Computed values

- InSb-I, at p = 1 GPa: B1WC calculated VBM–CBM gap 0.46 eV [experimental value: InSb (ZnS type, F-43m) at ambient pressure: band gap = 0.17 eV (298 K)]
- monoclinic C2 Cl4 S2 in P21/c: HSE06+D3(BJ) calculated VBM–CBM gap 4.30 eV
- rhombohedral Li1 S1 Se1 Y1 in R3m: HSE06 hybrid DFT calculated VBM–CBM gap 2.66 eV
- tetragonal Nb1 Rh1 in P4/mmm: HISS calculated VBM–CBM gap 0.00 eV [experimental value: band gap = 0 eV (L1_0, a metal, no gap)]
- orthorhombic As2 Hg1 in Fmmm: sX-LDA calculated VBM–CBM gap 0.00 eV
- tetragonal In1 P1 S4 in I-4: HSE06 hybrid DFT calculated VBM–CBM gap 3.55 eV [experimental value: band gap = 3.44 eV]
- triclinic As1 Ga2 P1 Se6 Te2 in P1: r2SCAN50 calculated VBM–CBM gap 3.11 eV
- triclinic Au1 F6 O2 in P-1, at p = 4 GPa: rVV10 calculated VBM–CBM gap 0.44 eV
- MoIr in P-6m2: HSE06 hybrid DFT calculated VBM–CBM gap 0.00 eV [experimental value: MoIr (Pmma): band gap = 0 eV (a metal, no gap)]
- orthorhombic C1 Si1 in Imm2: PBE0 calculated VBM–CBM gap 1.90 eV [experimental value: C1 Si1 (3C): band gap = 2.3 eV (indirect; same value listed for 0 K and room temperature)]
- cubic Ni4 Rh1 Ta1 in F-43m, (001) in-plane biaxial strain of +0.75%: DFT-LDA calculated VBM–CBM gap 0.00 eV
- cubic Ge1 Pt4 Si3 Ti4 in P-43m: HSE06 hybrid DFT calculated VBM–CBM gap 1.66 eV
- hexagonal N1 W1 in P-62m: rVV10 calculated VBM–CBM gap 0.00 eV
- tetragonal B1 P1 Si2 in I-42d: HSE06 hybrid DFT calculated VBM–CBM gap 0.97 eV
- Sr2SnO4 in Pbam: HSE06 hybrid DFT calculated VBM–CBM gap 4.14 eV [experimental value: Sr2SnO4 (Cmce): optical gap = 4.6 eV (roughly, at an unstated temperature, by optical absorption)]
- tetragonal Cs1 Rb1 S1 in P42/mmc: HSE06 hybrid DFT calculated VBM–CBM gap 2.69 eV